Simulation summary

formula  symmetry  system  method  V/N [Å3/atom]  expt.
wurtzite InSb  P63mc  +0.75% uniaxial strain along [0001]  PBE0  35.0  unstrained InSb (F-43m): volume 33.98 Å³/atom (diffraction)
trigonal Ga2AlPAs2  P3m1, no. 156  -  r²SCAN  21.9  -